Simulation summary

Sc2AsS (P63/mmc)
functional: GGA-PBEsol
calculated band gap: 0.00 eV

Zn3CdGeO6 (R3m), on the lattice of CdZn3SnO6
functional: LDA
calculated band gap: 0.00 eV

AgNi3Co2 (P4/mmm), +1.5% biaxial strain in the (001) plane, other dimensions held
functional: MGGAC
calculated band gap: 0.00 eV

RhZnInO4 (Imma)
functional: r²SCAN
calculated band gap: 1.11 eV

AlGaCu2Zr2 (P-6m2)
functional: GGA-PBEsol
calculated band gap: 0.00 eV

zinc-blende BeS, -2% biaxial strain in the (111) plane
functional: DD-r2SCANH
calculated band gap: 4.51 eV
expt.: unstrained BeS (F-43m): band gap = 5.5 eV

AlAs, +1% biaxial strain in the (111) plane
functional: HSE
calculated band gap: 2.06 eV
expt.: unstrained AlAs (F-43m): band gap = 2.16 eV

NaAg2BiBr3Cl3 (P1)
functional: CAM-B3LYP
remark: doubtful: the k-points may have missed a band edge, or a crossing of bands
calculated band gap: 6.45 eV

IrSrGe2 (R-3m)
functional: WC
calculated band gap: 0.00 eV

AlGaTa4C2 (P-6m2)
functional: HSE
calculated band gap: 0.00 eV

AlN (R3m)
functional: sX-LDA
calculated band gap: 4.84 eV
expt.: AlN (wurtzite, P63mc): band gap = 6.0 eV (300 K)

AgAu4Ni (P4/mmm), +3% shear strain between [100] and [001]
functional: AM05
calculated band gap: 0.00 eV

MoRuP (P-62m), on the lattice of ZrRuP
functional: HSE
calculated band gap: 0.00 eV
expt.: unstrained MoRuP (Pnma): band gap = 0 eV (a metal, no gap)

GaZn3Ca (I4mm)
functional: GGA-PBEsol
calculated band gap: 0.00 eV

Ti2HfSiC4 (P3m1), -0.8% biaxial strain in the (0001) plane
functional: r2SCAN+D3(BJ)-ATM
calculated band gap: 0.84 eV

FrRbCuAgTe2 (C2/m)
functional: HSE
calculated band gap: 1.25 eV